Calculated properties

When the Pt/Pd(111) slab with an applied strain of −1.5% is calculated with VASP (RPBE), the d-band centre (ε_d) is -1.97 eV, the minimum site-exchange energy with the second layer is 0.04 eV and the ORR overpotential η_ORR is 0.526 V.

We ran r2SCAN+rVV10 on Ta7Mo2Hg (P4/nmm, tetragonal) and found that its atomic volume is 17.6 Å³ per atom.

We ran HSE06+D3 on Pb2LaO3I (P21/m) and found that its atomic volume is 21.4 Å³ per atom.

When the (01-11) surface of TlScS2 (P3m1) is calculated with r2SCAN+rVV10, the surface energy γ is 0.53 J/m2.

We ran r2SCAN on the (010) surface of Mo2Au6AlC (Pmm2) (another cut) and found that its surface energy γ is 0.84 J/m2.

We ran r2SCAN+rVV10 on the (100) LaYNiI surface (Pnma, orthorhombic) (different cut, spin-unpolarized) and found that its surface energy γ is 0.58 J/m2.

When ThIr2 (Fd-3m) is calculated with PBE, the ρ is 17.87 g cm⁻³, the formation energy with respect to competing phases is -28 meV/atom, the cohesive energy is 7.79 eV atom⁻¹ and the total DOS at the Fermi energy is 1.12 per eV per atom.

We ran PBE on D023-ZrGa3 (I4/mmm, tetragonal) and found that its E_f is -0.49 eV atom⁻¹.

When GeS (Pca21) is calculated with HSE06, the computed minimum direct energy gap is 1.55 eV. Experimentally, GeS (Pnma) has a smallest direct gap of 1.7 eV (single crystal, 20 K, photoreflectance).

We ran r2SCAN on W5Zn2C4 (R3m, rhombohedral) and found that its atomic volume is 11.8 Å³ per atom.

We ran r2SCAN on Ac4(AsO3)3(AsO4) (P1, triclinic) and found that its ρ is 6.98 g cm⁻³, its formation energy with respect to competing phases is 32 meV/atom and its cohesive energy is 5.64 eV atom⁻¹.

When Y6WO12 (R-3, rhombohedral) is calculated with PET-MAD corrected by r2SCAN, by classical dynamics (remark: an upper limit), the log₁₀ D*(O) (value or upper bound, 1200 K, 2% O vacancies, MD with a DFT-corrected MLIP) is -7.12 cm²/s and the base-10 logarithm of the partial ionic conductivity of oxygen at 1200 K with 2% of O sites unoccupied (value or upper bound) is -2.17 log₁₀ of S/cm.

When TlInBr4Cl2 (C2) is calculated with HSE06 with spin-orbit coupling, the difference between the direct and fundamental band gaps (HSE06+SOC) is 0.13 eV and the HSE06 energy gap without minus with spin-orbit interaction is 0.07 eV.

When L12 TaCo3 is calculated with PBE, the ρ is 12.36 g cm⁻³, the formation energy with respect to competing phases is 7 meV/atom, the cohesive energy is 6.04 eV atom⁻¹ and the total DOS at the Fermi energy is 0.83 per eV per atom. In experiments on it, the density is 12.25 g/cm³ (α, Cu3Au type, X-ray density, metastable phase, X-ray diffraction).

When KHf2Se4 (P2/m, monoclinic) is calculated with PBE, the computed electronic band gap is 0.00 eV.

We ran r2SCAN+rVV10, averaged at 300 K on BeInF5 (Pnma, orthorhombic) and found that its average hole effective mass is 8.30 m_e.

We ran VASP (PBEsol with hybrid band edges) on 4H-SiC, doped with 10^17.2 cm⁻³ Al and 10^20 cm⁻³ Sn, grown at 1200 °C with anion share 1 and 10^−1 bar of hydrogen (remark: hydrogen from H2 or its compound with the anion, whichever gives it the lower chemical potential) and found that its log10 of the hole concentration in cm⁻³ is 15.42, its acceptor level above the valence band maximum is 0.354 eV, its base-10 logarithm of the compensating charge per cubic centimeter is 12.67 and its supersaturation in energy terms is 1.63 eV.

When YCu (Pm-3m) is calculated with PBE, the atomic volume is 21.1 Å³ per atom.

We ran RPBE on Pt/Rh/Ru(0001) at −0.4% strain and found that its d-band centre (ε_d) is -2.45 eV, its minimum site-exchange energy with the second layer is 0.57 eV and its OH scaling-relation residual is 0.25 eV.

When YTaC2 (Pnma, orthorhombic) is calculated with r2SCAN, the magnetic moment per atom is 0.00 μB per atom.

When Pb5Sn4Te10 (C2/m, monoclinic) is calculated with PBEsol, the atomic volume is 32.6 Å³ per atom.

We ran r2SCAN on strontium lutetium oxide (Fd-3m, cubic) and found that its ion-clamped dielectric constant (r²SCAN) is 3.61.

We ran r2SCAN on ScUO4 (P4/mmm, tetragonal) and found that its E_f is -3.64 eV atom⁻¹.

When Si: silicon with 3 H added, structure 911dc1 is calculated with our DFT code (PBEsol), the energy relative to the initial configuration is -0.47 eV.